DFT results

| formula | symmetry | system | lab value | theory | remark | result |
|---|---|---|---|---|---|---|
| CrGe | - | (10-10)-oriented slab, ~12 Å thick, outermost Ge replaced by Pb | - | LDA | - | density of electronic states g(E) within roughly 0.2 eV on either side of the Fermi level 0.942 states/eV per atom; maximum local spin moment 0.000 μB |
| hexagonal Ir2Co3 | P-6m2 | - | - | r²SCAN | - | density of electronic states g(E) within roughly 0.4 eV on either side of the Fermi level 0.898 states/eV per atom; spin polarisation near the Fermi level -26.94 %; maximum local spin moment 2.057 μB |
| MgAs2 | - | (001)-oriented slab, ~8 Å thick, outermost As replaced by P | - | LDA | - | conduction band minimum below the vacuum level 3.88 eV |
| As3Se2SCl3 | R3 | - | - | HSE06+D3(BJ) | - | cell volume per atom 22.5 Å³/atom |
| tetragonal Y2PdGa(110) surface | P4/mmm | 7.4-Å-thick slab | - | HSE | - | E_vac − EF 3.37 eV |
| cubic Ca3InO | Pm-3m | - | - | LDA | - | density of electronic states g(E) within roughly 0.4 eV on either side of the Fermi level 0.562 states/eV per atom |
| B1 AgCl(001) surface | - | 8.2-Å-thick slab | - | TPSS | doubtful: it includes the strain energy of another functional's geometry | E_surf 0.11 J/m^2 |
| orthorhombic PbO2 | Pnnm | fluorine atom occupying an oxygen lattice site (F_O), substituted fraction x = 1/16 | - | HSE | - | computed HOMO-LUMO gap 0.000 eV |
| trigonal Hf3V2Se9Te | P3m1 | neutral oxygen in an interstitial position (O_i), simulation box of 45 atoms | - | HSE06+D3(BJ) | - | net spin magnetic moment per cell 8.875 μB; maximum local spin moment 1.925 μB |
| trigonal ordered W0.5Mo0.5Ru3(10-10) surface | P-3m1 | 9.4-Å-thick slab | - | HSE | doubtful: it includes the strain energy of another functional's geometry | E_surf 3.12 J/m^2 |
| ThFe2Si2 | I4/mmm | (100) surface, 4.0 Å film | - | MACE-MPA-0 (machine-learned potential) | - | E_surf 1.83 J/m^2 |
| monoclinic Cu2GeTe3 | Cm | palladium atom occupying a copper lattice site (Pd_Cu), substituted fraction x = 1/10 | - | SG4 | doubtful: it includes the strain energy of another functional's geometry | substitution energy -0.04 eV |
| Li2TaNbO6 | R3 | Zr substituting for Ta, 1 in 4 | - | r²SCAN | - | net spin magnetic moment per cell 1 μB; maximum local spin moment 0.121 μB |
| tetragonal ordered SrSe0.75Te0.25 | I4/mmm | - | - | DD-r²SCANH | - | computed E_gap 3.43 eV |
| monoclinic VPtS4 | C2/m | 2D sheet, 2-layer | - | rVV10 | - | net spin moment 0.17 μB per atom |
| monoclinic IrPtNi2Al4 | Cm | palladium atom occupying a nickel lattice site (Pd_Ni) (next to 8 Al, 4 Ir, 1 Ni and 1 Pt), substituted fraction x = 1/8 | - | r²SCAN | - | substitution energy -0.36 eV |
| monoclinic ordered ZrS1.5Te0.5 | C2/m | bromine atom occupying a sulfur lattice site (Br_S) (site 2 of 3), substituted fraction x = 1/18 | - | HSE06+D3(BJ) | - | computed maximum bandgap in the neighbourhood of the Fermi energy 0.494 eV; computed HOMO-LUMO gap 0.000 eV |
| Ba2CaF6 | Immm | - | - | GGA-PBEsol | - | cell volume per atom 17.2 Å³/atom |
| WNi2 | - | (110) film, about 11 Å thick ({111} on the underlying cubic axes), with Pd for the outermost Ni | - | SOGGA | - | density of electronic states g(E) within roughly 0.2 eV on either side of the Fermi level 0.706 states/eV per atom |
| monoclinic Sn5S6(010) surface | C2/m | 16.9-Å-thick slab | - | r²SCAN | - | ⟨dNN⟩ 2.596 Å; separation of the film's two opposite outermost atomic planes 15.15 Å; smallest interatomic separation 2.443 Å |
| monoclinic CsAgTeS3 | P21/c | - | - | GGA-PBEsol | - | incompressibility 18 GPa |
| rhombohedral Sc2Au4ZnGa | R-3m | - | - | r²SCAN+SOC | - | density of electronic states g(E) within roughly 0.2 eV on either side of the Fermi level 0.421 states/eV per atom |
| hexagonal KSrBi | P63/mmc | - | - | r²SCAN+D3(BJ)-ATM+SOC | doubtful: the gap is so narrow that the bands may be crossed or inverted | computed E_gap 0.13 eV |
| tetragonal RhNiP(100) surface | P4/nmm | 5.2-Å-thick slab | - | HSE | doubtful: it includes the strain energy of another functional's geometry | E_surf 1.96 J/m^2 |
| monoclinic Mg3HfTiMnN6 | C2 | - | - | GGA-PBEsol | - | cell volume per atom 9.9 Å³/atom |
| tetragonal V2Sn(110) surface | I4/mmm | 6.9-Å-thick slab | - | r²SCAN | - | density of electronic states g(E) within roughly 0.2 eV on either side of the Fermi level 1.336 states/eV per atom |
| orthorhombic TiMo5PtAl | Pmm2 | neutral missing platinum atom (v_Pt), simulation box of 32 atoms | - | GGA-PBEsol | - | density of electronic states g(E) within roughly 0.4 eV on either side of the Fermi level 0.936 states/eV per atom |
| hexagonal Pt2Sn3 | P63/mmc | nickel atom occupying a tin lattice site (Ni_Sn) (10-fold site), 16.7% Ni doping | - | GGA-PBEsol | - | density of electronic states g(E) within roughly 0.4 eV on either side of the Fermi level 0.574 states/eV per atom; spin polarisation near the Fermi level -15.28 %; net spin magnetic moment per cell 0.611 μB; maximum local spin moment 0.425 μB |
| tetragonal Be4B | P4/nmm | - | volume = 8.00 Å³/atom (diffraction) | r²SCAN | - | cell volume per atom 7.9 Å³/atom |
| trigonal Zr2Ni4GaSb | P-3m1 | neutral missing antimony atom (v_Sb), simulation box of 32 atoms | - | LDA | - | density of electronic states g(E) within roughly 0.4 eV on either side of the Fermi level 0.618 states/eV per atom |
| monoclinic RhPt8Pd2(001) surface | C2/m | 5.9-Å-thick slab | - | PET-OMAD-S (machine-learned potential) | - | E_surf 2.04 J/m^2 |
| Na2TlPS4 | I-42m | - | - | GGA-PBEsol | doubtful | electron effective mass m* 1.12 m0 |